HLE17 predicts that monoclinic Ag<sub>2</sub>CdP<sub>2</sub>S<sub>6</sub> [C2/c, #15] (remark: doubtful) has a hole effective mass (harmonic mean over directions) of 1.689 m_0. r²SCAN+D3(BJ) predicts that triclinic Te<sub>4</sub>O<sub>6</sub>ClF<sub>3</sub> [P1, #1] (remark: doubtful) has a hole effective mass (harmonic mean over directions) of 2.937 m_0. TASK gives monoclinic CaZrGe<sub>2</sub>O<sub>7</sub> [C2, #5] (remark: doubtful) a hole effective mass (harmonic mean over directions) of 2.352 m_0. DFT-r2SCAN predicts that trigonal MgLaCuP<sub>2</sub> [P3m1, #156] has a hole effective mass (harmonic mean over directions) of 0.418 m_0. DFT-r2SCAN predicts that cubic CsPbBr<sub>3</sub> has a hole effective mass (harmonic mean over directions) of 0.176 m_0. Experiment gives CsPbBr3 (Pnma) a hole mass of 0.24 m_e (single crystal, angle-resolved photoelectron spectroscopy). DFT-r2SCAN gives orthorhombic Cs<sub>2</sub>InBr<sub>2</sub>Cl<sub>3</sub> [Fmm2, #42] (remark: doubtful) a hole effective mass (harmonic mean over directions) of 2.023 m_0. vdW-DF-C09 predicts that monoclinic Mo<sub>2</sub>SeTe<sub>3</sub> [C2/m, #12] has a hole effective mass (harmonic mean over directions) of 2.348 m_0. DFT-PBEsol gives cubic Au<sub>3</sub>VSe<sub>4</sub> [P-43m, #215] a hole effective mass (harmonic mean over directions) of 0.379 m_0.